compound; method; calculated smallest valence-to-conduction band gap at the same k-point [eV]; observed
wurtzite-stannite Cu₂ZnGeSe₄; HSE; 1.048; Cu2ZnGeSe4 (I-4): band gap 1.38 eV (powder, diffuse reflectance)